Calculated properties

[DFT (PBE)] tetragonal Mg₂HfZrO₆ (space group I4/m, no. 87): average volume per atom = 13 Å^3/atom
[r2SCAN+D3(BJ)-ATM] Cu2S (space group P43212), +1% uniaxial strain along [110]: CBM effective mass = 0.29 m₀
[MACE-MPA-0 (machine-learned potential)] tetragonal Zr₂Ge₂TeO (space group P4mm, no. 99): lowest optical-branch frequency at the BZ center (negative for an imaginary mode) = -211.8 1/cm
[GFN1-xTB (tight binding)] InB5P6 (space group Amm2): electronic density of states near the Fermi level (within about 0.4 eV) = 0.123 states/eV per atom
[DFT (PBE)] hexagonal Na₂O (space group P6₃/mmc, no. 194): crystallographic density Dx = 2.505 g/cm^3, average nearest-neighbour interatomic distance = 2.417 Å, lattice constant a = 3.907 Å, c-axis length = 6.215 Å, average distance from the O site to its 3 nearest neighbors = 2.256 Å [experimental value: Na2O (Fm-3m): density = 2.395 g/cm³]
[DFT (PBEsol)] trigonal Ge₅Si₇ (space group P3m1, no. 156), -1% uniaxial strain along [1-100]: lattice constant a = 3.873 Å, c-axis length = 19.34 Å, crystallographic density Dx = 3.674 g/cm^3, average nearest-neighbour interatomic distance = 2.382 Å, minimum distance from Si to its nearest neighbors = 2.366 Å, maximum distance from Si to its first-shell neighbors = 2.415 Å
[DFT (PBE)] Ag: average volume per atom = 18 Å^3/atom [experimental value: volume = 17.05 Å³/atom (293 K, diffraction)]
[DFT (PBE)] cubic NiPdRh₄S₈ (space group F4̄3m, no. 216), at 1.5 GPa: average volume per atom = 17 Å^3/atom
[PET-OMat-S (machine-learned potential)] rhombohedral GeSi₇ (space group R3m, no. 160): average volume per atom = 21 Å^3/atom
[AM05] C40 NbSi2 (space group P6422), -1.5% uniaxial strain along [1-100]: electronic density of states near the Fermi level (within about 0.2 eV) = 0.399 states/eV per atom
[PBEsol+D3(BJ)] cubic Sr₃PBi (space group Pm3̄m, no. 221): calculated bandgap energy = 0.0 eV
[DFT-LDA] TaSnPt2Te8 (space group P2/m): electronic density of states near the Fermi level (within about 0.4 eV) = 0.576 states/eV per atom
[AM05] perovskite RbMnF₃, +2% biaxial strain in the (001) plane (remark: doubtful): hole effective mass mh* harmonically averaged over directions = 2.882 m₀
[DFT-LDA] tetragonal GeSi₅N₈ (space group I4̄, no. 82), +0.8% biaxial strain in the (001) plane: CBM effective mass = 0.63 m₀
[DFT (PBEsol)] Pb2SnTiO6 (space group Fm-3m), at 3 GPa: calculated smallest valence-to-conduction band gap at the same k-point = 2.599 eV
[PET-OMat-S (machine-learned potential)] monoclinic TaNbMoSi₆ (space group P2, no. 3): lowest optical-branch frequency at the BZ center (negative for an imaginary mode) = 140.7 1/cm
[DFT (PBE)] Ni3Fe (space group Pmmn), +2% biaxial strain in the (001) plane: electronic density of states near the Fermi level (within about 0.2 eV) = 0.957 states/eV per atom, spin polarization P close to the Fermi level = -65.65 %, maximum spin magnetic moment on a single atom = 2.841 μB, elastic strain energy = 8.813 meV/atom, mean in-plane normal stress in the tension-positive convention = 6.247 GPa [experimental value: unstrained Ni3Fe (phase not stated): ordered moment = 2.97 μB (for Fe, ordered alloy, order about 0.9 assumed, neutron diffraction)]
[WC] rhombohedral Fe₃Rh (space group R3̄m, no. 166): electronic density of states near the Fermi level (within about 0.2 eV) = 0.925 states/eV per atom, average Fermi velocity = 3.673 10⁵ m/s, spin polarization P close to the Fermi level = -1.49 %, maximum spin magnetic moment on a single atom = 2.536 μB
[DFT (PBEsol)] In3P2As (space group Imm2) (remark: without LO-TO splitting): highest phonon wavenumber at q = 0 (without LO–TO splitting) = 322 1/cm
[DFT (PBE)] TaSbO5 (space group Pm): average volume per atom = 14 Å^3/atom
[DFT (PBEsol)] cubic LiNiGa₂ (space group Fm3̄m, no. 225), on the lattice of LiPtGa2: lowest optical-branch frequency at the BZ center (negative for an imaginary mode) = 55.79 1/cm
[DFT (r2SCAN)] ScAlO3 (space group R-3): incompressibility = 217 GPa [experimental value: ScAlO3 (GdFeO3-type perovskite, Pnma): bulk modulus = 218 GPa (isothermal, from high-pressure compression)]
[PET-MAD-S 1.6 (machine-learned potential)] hcp Ir (space group P63/mmc), +2% biaxial strain in the (0001) plane, other dimensions held: elastic strain energy = 21.86 meV/atom, mean in-plane normal stress in the tension-positive convention = 11.73 GPa
[DFT (PBEsol)] monoclinic GeSi₃O₈ (space group C2, no. 5), -1% biaxial strain in the (001) plane: hole effective mass mh* harmonically averaged over directions = 2.352 m₀